With GGA-PBEsol, we obtain for AuPb4 (space group Ccce) (+4.5% shear strain between [100] and [001]) a N(E) within ~0.2 eV of EF of 0.496 states/eV per atom and a σ_shear of 0.697 GPa.
Calculations on TiTa₂NbC₄ (space group C2/m, No. 12) (ε = +2% along [100], all other strain components zero) with r²SCAN yield a N(E) within ~0.2 eV of EF of 0.314 states/eV per atom, a strain energy Es of 7.594 meV atom⁻¹ and a uniaxial stress (+ tensile, − compressive) of 11.03 GPa.
Calculations on antifluorite Mg2Sn (space group Fm-3m) (at 3 GPa) with PW91 (remark: doubtful) yield a N(E) within ~0.2 eV of EF of 0.065 states/eV per atom.
With GFN1-xTB (tight binding), we obtain for a freestanding sheet of Nb₃WS₄Se₄ (in-plane uniaxial ε = +2%, ⊥ shortest lattice translation) a N(E) within ~0.2 eV of EF of 0.861 states/eV per atom, a strain energy Es of 2.184 meV atom⁻¹ and an in-plane uniaxial stress (+ tensile, − compressive) of 1.021 N/m.
With r²SCAN, we obtain for SrTi₂HfO₆ (space group R32, No. 155) (at 3 GPa) a N(E) within ~0.2 eV of EF of 0.298 states/eV per atom, a spin polarization P close to the Fermi level of 79.60 % and a maximum site-projected spin moment of 0.569 μ_B.
Calculations on TiCrCN (space group R3m, No. 160) (with the lattice vectors of TiWCN) with GGA-PBEsol yield a N(E) within ~0.2 eV of EF of 0.700 states/eV per atom, a mean Fermi velocity ⟨vF⟩ of 2.527 10⁵ m/s, a spin polarization P close to the Fermi level of 45.66 % and a maximum site-projected spin moment of 2.122 μ_B.
Calculations on hexagonal close-packed La (+1.6% equibiaxial strain in (0001)) with GGA-PBEsol yield a N(E) within ~0.2 eV of EF of 1.842 states/eV per atom, a mean Fermi velocity ⟨vF⟩ of 3.668 10⁵ m/s and a mean in-plane stress (negative in compression) of 0.706 GPa.
Calculations on Sr₂RhO₂S₂ (space group Imm2, No. 44) with GGA-PBE yield a N(E) within ~0.2 eV of EF of 0.457 states/eV per atom, a spin polarization P close to the Fermi level of -52.22 % and a maximum site-projected spin moment of 0.451 μ_B.
Calculations on Nb₄N₅ (space group I4/m, No. 87) with revTPSS yield a N(E) within ~0.2 eV of EF of 0.218 states/eV per atom.
Calculations on rock-salt YSb (at 3 GPa) with DFT-LDA yield a N(E) within ~0.2 eV of EF of 0.148 states/eV per atom.
Calculations on IrCo₂Pt (space group I4̄m2, No. 119) (+0.5% equibiaxial strain in (100)) with GGA-PBEsol yield a N(E) within ~0.2 eV of EF of 1.505 states/eV per atom, a mean Fermi velocity ⟨vF⟩ of 2.727 10⁵ m/s, a spin polarization P close to the Fermi level of -3.75 %, a maximum site-projected spin moment of 1.412 μ_B, a strain energy Es of 0.698 meV atom⁻¹ and a mean in-plane stress (negative in compression) of 1.807 GPa.
Calculations on AgCu (space group P3m1) (-2.25% biaxial strain in the (11-20) plane) with r²SCAN yield a N(E) within ~0.2 eV of EF of 0.270 states/eV per atom, a mean Fermi velocity ⟨vF⟩ of 11.72 10⁵ m/s and a mean in-plane stress (negative in compression) of -3.356 GPa.
With GGA-PBEsol, we obtain for Co (space group Im-3m) a N(E) within ~0.2 eV of EF of 1.480 states/eV per atom, a mean Fermi velocity ⟨vF⟩ of 3.205 10⁵ m/s, a spin polarization P close to the Fermi level of -80.81 % and a maximum site-projected spin moment of 1.830 μ_B. Experiment gives Co (Im-3m) an ordered moment of 1.7 μB (film, for Co).
With GGA-PBE, we obtain for ZnAl (space group Cm, No. 8) (+0.5% equibiaxial strain in (001)) a N(E) within ~0.2 eV of EF of 0.314 states/eV per atom, a strain energy Es of 0.202 meV atom⁻¹ and a mean in-plane stress (negative in compression) of 0.157 GPa.
Calculations on Sr₂BiTaO₆ (space group P4/mmm, No. 123) with DFT-LDA (remark: doubtful) yield a N(E) within ~0.2 eV of EF of 0.103 states/eV per atom.
With GGA-PBE, we obtain for AgSn (space group P6̄m2, No. 187) a N(E) within ~0.2 eV of EF of 0.340 states/eV per atom and a mean Fermi velocity ⟨vF⟩ of 11.86 10⁵ m/s.